First-principles data

Q: What does PET-OMAD-S (machine-learned potential) give for Ga7P2AsSb4 [R3m]?
A: The C44 is 27.16 GPa, the VRH Poisson's ratio is 0.273, the Vickers hardness HV from an empirical formula is 4.580 GPa, the isotropic aggregate VP is 4.300 km s⁻¹, the speed of sound (shear waves, polycrystal) is 2.404 km s⁻¹ and the Debye temperature from elastic constants is 272.0 K.

In experiments on unstrained AlN (adamantine, P63mc), the band gap is 6.2 eV (300 K).
Task: estimate the PBEsol result for rocksalt aluminum nitride (uniaxial strain ε = +1.6% along [111]).
Answer: calculated VBM–CBM gap 4.20 eV

As measured, unstrained CdGa2O4 (Fd-3m) has a band gap of 3.5 eV (powder, diffuse reflectance).
Q: What does HSE06 give for tetragonal cadmium gallate [P4̄2m, No. 111] ((001) biaxial strain, ε = -1.2%)?
A: The calculated VBM–CBM gap is 3.16 eV.

Q: What does HSE06 give for orthorhombic MoPd₂ intermetallic [Cmcm, No. 63]?
A: The mean density of states in a window of roughly ±0.2 eV centred on EF is 0.396 states/eV per atom.

Q: What does WC give for trigonal Al₃B₃As₄Sb₂ [P3m1, No. 156] ((0001) biaxial strain, ε = +0.75%)?
A: The calculated VBM–CBM gap is 0.00 eV.

Task: estimate the r2SCAN result for trigonal BiYO₂S [P3m1, No. 156].
Answer: enthalpy of formation -2.28 eV per atom

Task: estimate the vdW-DF3-opt2 result for hcp ruthenium (uniaxial strain ε = +3% along [112̄0]).
Answer: mean density of states in a window of roughly ±0.2 eV centred on EF 0.829 states/eV per atom, Fermi-surface average of vF 6.345 10⁵ m/s, strain energy 17.42 meV atom⁻¹ and longitudinal stress in uniaxial tension (+) or compression (−) 13.30 GPa

Q: What does PBEsol give for Rb3Ag2AuCl6 [C2/m]?
A: The compression modulus is 10 GPa.

Task: estimate the PBEsol result for In2Au3P5 [R3m].
Answer: mean density of states in a window of roughly ±0.2 eV centred on EF 0.532 states/eV per atom

When unstrained InSe (rhombohedral, R3m) is measured, the smallest direct gap is 1.35 eV.
Task: estimate the GW (G0W0 from r²SCAN) result for gamma-InSe [R3m] (+2.25% shear strain between [1-100] and [11-20]).
Answer: calculated smallest valence-to-conduction band gap at the same k-point 1.427 eV

Task: estimate the HSE06 result for Au4Ca4Bi3Sb [P-43m].
Answer: isotropic aggregate VP 3.324 km s⁻¹, speed of sound (shear waves, polycrystal) 1.825 km s⁻¹ and Debye temperature from elastic constants 201.7 K

Task: estimate the rVV10 result for tetragonal strontium calcium indium nitride (Sr₂CaInN₃) [P4/mmm, No. 123].
Answer: mean density of states in a window of roughly ±0.2 eV centred on EF 0.251 states/eV per atom